{"compound": "orthorhombic Ca₂AgO₃", "space_group": "Immm", "method": "r2SCAN", "formation energy [eV/atom]": -2.13}
{"compound": "LuBiCl6", "space_group": "C2", "method": "PBEsol", "bulk modulus [GPa]": 6}
{"compound": "rhombohedral YWN₃", "space_group": "R3̄", "method": "r2SCAN", "density [g/cm³]": 8.16, "energy above competing phases [meV/atom]": 130, "cohesive energy [eV/atom]": 6.38}
{"compound": "orthorhombic ReN₃", "space_group": "Pmmn", "method": "r2SCAN", "density [g/cm³]": 8.87, "energy above competing phases [meV/atom]": 516, "cohesive energy [eV/atom]": 4.96, "states at Fermi level [per eV per atom]": 0.32}
{"compound": "orthorhombic TaOsP (101)", "space_group": "Pnma", "method": "r2SCAN", "surface energy [J/m2]": 2.27}
{"compound": "rock-salt YN", "space_group": "Fm-3m", "system": "Ca on Y's site", "method": "a hydrogen-like model (on r²SCAN's band mass)", "remark": "a hydrogen-like estimate", "defect's acceptor level by HSE06, above the valence-band top [eV]": 0.00, "defect's deepest level by HSE06, from the nearer band edge [eV]": 0.00}
{"compound": "tetragonal BeSiS₃", "space_group": "I4̄2d", "method": "HSE06", "calculated least direct gap [eV]": 3.68}
{"compound": "alpha-nitrogen trifluoride (010)", "method": "r²SCAN+rVV10", "surface energy [J/m2]": 0.08}
{"compound": "rhombohedral Li₂Mg₂S₃", "space_group": "R3̄m", "method": "HSE06+D3", "formation energy [eV/atom]": -1.63}
{"compound": "monoclinic Ba₂Ti₂NF₉", "space_group": "P2", "method": "r²SCANh", "volume [Å³/atom]": 14.1}
{"compound": "LuIrSi3", "space_group": "I4mm", "system": "spin-orbit: if heavy", "method": "Eliashberg theory (on r²SCAN's linear response, with PBEsol's spin-orbit correction)", "coherence length without defects in r2SCAN, with any correction for spin-orbit coupling [nm]": 1090, "product of λ and the phonons' mean square energy in r2SCAN, with any correction for spin-orbit coupling [meV²]": 281}
{"compound": "NaBiCl4", "space_group": "P2/c", "method": "an optimally tuned hybrid with spin-orbit coupling", "calculated band gap [eV]": 4.56}
{"compound": "orthorhombic SrIn₂O₄ (strontium indate)", "space_group": "Cmcm", "system": "(131) surface plane", "method": "r2SCAN", "surface energy [J/m2]": 1.01}
{"compound": "AgInS2", "space_group": "R-3m", "system": "(11-26) surface", "method": "r2SCAN", "surface energy [J/m2]": 0.43}
{"compound": "orthorhombic HfGe₂ (hafnium digermanide)", "space_group": "Fddd", "method": "r2SCAN", "phonon-limited resistivity at 300 K [μΩ cm]": 14.3, "measured": "HfGe2 (Cmcm): resistivity 170 μΩ cm (polycrystal, 293 K, four-probe)"}
{"compound": "orthorhombic GaSCl (010)", "space_group": "Pmn2₁", "method": "r²SCAN+rVV10", "ionization energy [eV]": 7.95}